First-principles data

Formula  Space group  Case  Functional  Remark  Result  observed
double perovskite Sr2ZnMoO6  I4/m  -  PBEsol  -  lattice constant a 5.543 Å; lattice constant c 8.013 Å; density 5.836 g/cm³; mean distance to the nearest neighbour 2.060 Å  a = 5.587, c = 7.986 Å (diffraction)
ordered BiSbSe1.5Te1.5  Cm  (001) biaxial strain, ε = +1.5%  PBE+D3(BJ)  -  lattice constant a 20.00 Å; lattice constant b 4.261 Å; lattice constant c 7.194 Å; density 7.014 g/cm³; mean distance to the nearest neighbour 2.921 Å; shortest distance from Bi to its first shell of neighbours 2.897 Å  -
NiO  -  sheet  PBE  -  lattice constant a 2.713 Å; mean distance to the nearest neighbour 1.918 Å; height between the outermost atoms 0.000 Å; shortest distance from O to its first shell of neighbours 1.918 Å; longest distance from O to its first shell of neighbours 1.918 Å  -
Zr2GaBi  Amm2  -  PBEsol  -  lattice constant a 4.074 Å; lattice constant b 3.918 Å; lattice constant c 10.75 Å; density 8.922 g/cm³; mean distance to the nearest neighbour 2.748 Å; shortest distance from Ga to its first shell of neighbours 2.639 Å  -
Al1 Hf3 Ni2  Fd-3m  -  PBE  -  lattice constant a 11.71 Å  -
Cu1 Zr1  Cm  (001) biaxial strain, ε = +0.75%  PBE  -  lattice constant a 6.574 Å; lattice constant b 8.348 Å; lattice constant c 5.299 Å; density 7.268 g/cm³; mean distance to the nearest neighbour 2.660 Å; shortest distance from Zr to its first shell of neighbours 2.696 Å  unstrained Cu1 Zr1 (amorphous, metallic glass): density = 7.33 g/cm³
Al4 C6 Hf3  R-3m  (0001) biaxial strain, ε = -0.75%  PBEsol  -  lattice constant a 3.277 Å; lattice constant c 48.81 Å; density 7.853 g/cm³; mean distance to the nearest neighbour 2.099 Å; shortest distance from Al to its first shell of neighbours 1.921 Å; longest distance from Al to its first shell of neighbours 2.193 Å  -
BaCaTi2O6  P4/mmm  -  r²SCAN  -  lattice constant a 3.931 Å; lattice constant c 7.848 Å; density 5.056 g/cm³; mean distance to the nearest neighbour 2.107 Å; shortest distance from Ba to its first shell of neighbours 2.779 Å; longest distance from Ba to its first shell of neighbours 2.854 Å  -
rock-salt NaCl  Fm-3m  +1.5% uniaxial strain along [111]  PBEsol  -  lattice constant a 5.606 Å; density 2.204 g/cm³; mean distance to the nearest neighbour 2.803 Å; shortest distance from Cl to its first shell of neighbours 2.803 Å; longest distance from Cl to its first shell of neighbours 2.803 Å; mean transverse strain -0.445 %  unstrained NaCl (Fm-3m): a = 5.64 Å (298 K); unstrained NaCl (halite, Fm-3m): density = 2.17 g/cm³ (from specific gravity)
Cr1 N6 Nb1 Ti4  P-3m1  -  PBEsol  -  lattice constant a 2.989 Å; lattice constant c 14.52 Å; density 6.213 g/cm³; mean distance to the nearest neighbour 2.094 Å  -
Se7 Te5  P1  (001) biaxial strain, ε = -1%  PBEsol  -  lattice constant a 5.452 Å; lattice constant b 8.122 Å; lattice constant c 8.364 Å; density 6.106 g/cm³; mean distance to the nearest neighbour 2.560 Å; shortest distance from Se to its first shell of neighbours 2.460 Å  -
ordered Ba0.5Sr0.5Pt5  P6/mmm  -  PBE  -  lattice constant a 5.537 Å; lattice constant c 8.767 Å; density 15.52 g/cm³; mean distance to the nearest neighbour 2.789 Å; shortest distance from Ba to its first shell of neighbours 3.197 Å; longest distance from Ba to its first shell of neighbours 3.537 Å  -
Mg6 O7 Zn1  C2/m  -  PBEsol  -  lattice constant a 9.892 Å; lattice constant b 2.985 Å; lattice constant c 8.948 Å; density 4.083 g/cm³; mean distance to the nearest neighbour 2.101 Å; β of the conventional cell 95.75 °  -
Nb1 O6 Sr2 Ti1  P4/mmm  (001) biaxial strain, ε = -3%  PBE  -  lattice constant a 3.886 Å; lattice constant c 8.155 Å; density 5.555 g/cm³; mean distance to the nearest neighbour 2.116 Å; shortest distance from Ti to its first shell of neighbours 1.943 Å; longest distance from Ti to its first shell of neighbours 2.029 Å  -
TaNbN2  P-6  -  PBEsol  -  lattice constant a 5.184 Å; lattice constant c 5.784 Å; density 11.17 g/cm³; mean distance to the nearest neighbour 2.072 Å; shortest distance from N to its first shell of neighbours 2.031 Å; longest distance from N to its first shell of neighbours 2.160 Å  -
fluorite-type LuH2  Fm-3m  -  PBEsol  -  lattice constant a 4.963 Å; density 9.615 g/cm³; mean distance to the nearest neighbour 2.149 Å  a = 5.032 Å (cubic fluorite, powder XRD), density = 9.22 g/cm³ (fluorite)
ordered In0.5Al0.5As  R3m  at p = 8 GPa  PBEsol  -  lattice constant a 4.016 Å; lattice constant c 19.71 Å; density 5.276 g/cm³; mean distance to the nearest neighbour 2.417 Å  -
antifluorite K2ReBr6  -  -  r²SCAN  not the ground state  lattice constant a 10.45 Å; density 4.327 g/cm³; mean distance to the nearest neighbour 2.781 Å; shortest distance from Br to its first shell of neighbours 2.520 Å; longest distance from Br to its first shell of neighbours 2.520 Å  a = 10.445 Å (diffraction), density = 4.4 g/cm³ (J1_1 type, X-ray density)
CuSnF6  R-3  +1% uniaxial strain along [0001]  PBEsol  -  lattice constant a 5.150 Å; lattice constant c 14.00 Å; density 4.590 g/cm³; mean distance to the nearest neighbour 1.994 Å; shortest distance from Sn to its first shell of neighbours 1.993 Å; longest distance from Sn to its first shell of neighbours 1.993 Å  unstrained CuSnF6 (R-3): a = 5.13, c = 13.82 Å (diffraction)
Mg2SiO4  Fd-3m  -  PBE  -  lattice constant a 8.149 Å; density 3.454 g/cm³; mean distance to the nearest neighbour 1.797 Å  a = 8.071 Å (ringwoodite), density = 3.55 g/cm³ (γ spinel, 298 K, magnesium end-member)
In3AlP2As2  Pmm2  +3% biaxial strain in the (001) plane  PBE  -  lattice constant a 4.324 Å; lattice constant b 4.340 Å; lattice constant c 11.54 Å; density 4.472 g/cm³; mean distance to the nearest neighbour 2.572 Å; shortest distance from In to its first shell of neighbours 2.606 Å  -
Ga1 In1 O3  R-3  (0001) biaxial strain, ε = -0.8%  PBEsol  -  lattice constant a 5.200 Å; lattice constant c 14.22 Å; density 6.958 g/cm³; mean distance to the nearest neighbour 1.980 Å; shortest distance from O to its first shell of neighbours 1.950 Å; longest distance from O to its first shell of neighbours 2.273 Å  -
Li2HN  R3m  -  r²SCAN  -  lattice constant a 3.561 Å; lattice constant c 8.975 Å; density 1.461 g/cm³; mean distance to the nearest neighbour 1.457 Å  Li2HN (anti-fluorite, Fm-3m): density = 1.48 g/cm³
ordered Sb2S0.5Te2.5  Pm  [001] axis strained uniaxially by -1.5%  PBE+D3(BJ)  -  lattice constant a 7.295 Å; lattice constant b 4.232 Å; lattice constant c 10.02 Å; density 6.384 g/cm³; mean distance to the nearest neighbour 2.911 Å; shortest distance from Te to its first shell of neighbours 2.974 Å  -
ordered Cd0.5Zn0.5Ga2O4  C2/m  (001) biaxial strain, ε = +0.5%  PBE  -  lattice constant a 10.46 Å; lattice constant b 6.181 Å; lattice constant c 5.990 Å; density 6.077 g/cm³; mean distance to the nearest neighbour 1.965 Å; shortest distance from Zn to its first shell of neighbours 2.113 Å  -
Se3 Si1 Zn1  Cm  at p = 1.5 GPa  rVV10  -  lattice constant a 14.41 Å; lattice constant b 3.599 Å; lattice constant c 9.038 Å; density 4.700 g/cm³; mean distance to the nearest neighbour 2.392 Å  -
S4 Sn3 Te4 Ti1  R3m  (0001) biaxial strain, ε = -1.6%  PBEsol  -  lattice constant a 7.694 Å; lattice constant c 19.04 Å; density 5.323 g/cm³; mean distance to the nearest neighbour 2.599 Å; shortest distance from Sn to its first shell of neighbours 2.569 Å; longest distance from Sn to its first shell of neighbours 2.621 Å  -
Hg2 Te3 Zn1  Imm2  (010) biaxial strain, ε = -0.75%  LDA  -  lattice constant a 4.405 Å; lattice constant b 13.40 Å; lattice constant c 6.251 Å; density 7.643 g/cm³; mean distance to the nearest neighbour 2.655 Å; shortest distance from Zn to its first shell of neighbours 2.591 Å  -
Bi2 Fe1 O6 Ru1  R3  -  PBEsol  -  lattice constant a 5.618 Å; lattice constant c 13.29 Å; density 9.200 g/cm³; mean distance to the nearest neighbour 2.069 Å; shortest distance from Fe to its first shell of neighbours 1.973 Å; longest distance from Fe to its first shell of neighbours 2.103 Å  -
Hf1 O3 Sr1  R3m  at p = 10 GPa  PBEsol  -  lattice constant a 5.707 Å; lattice constant c 6.989 Å; density 7.938 g/cm³; change in volume -5.242 %  Hf1 O3 Sr1 (perovskite) at ambient pressure: density = 7.74 g/cm³ (from unit-cell volume)
ordered In0.5Ga0.5S0.25Se0.75  P3m1  (0001) biaxial strain, ε = -2%  r2SCAN+D3(BJ)  -  lattice constant a 3.763 Å; lattice constant c 16.61 Å; density 5.199 g/cm³; mean distance to the nearest neighbour 2.502 Å; shortest distance from Ga to its first shell of neighbours 2.385 Å; longest distance from Ga to its first shell of neighbours 2.458 Å  -
In3Ga3N4As2  P3m1  +1.5% uniaxial strain along [0001]  PBEsol  -  lattice constant a 3.546 Å; lattice constant c 18.69 Å; density 6.197 g/cm³; mean distance to the nearest neighbour 2.162 Å; shortest distance from In to its first shell of neighbours 2.136 Å; longest distance from In to its first shell of neighbours 2.211 Å  -